Calculated properties

Q: What does PBE give for NaMnBi (P4/nmm)?
A: The largest on-site spin moment is 3.714 Bohr magnetons.
Experiment gives it an ordered moment of 4.5 μB (for Mn, give or take 0.1, at 16 K, by neutron diffraction).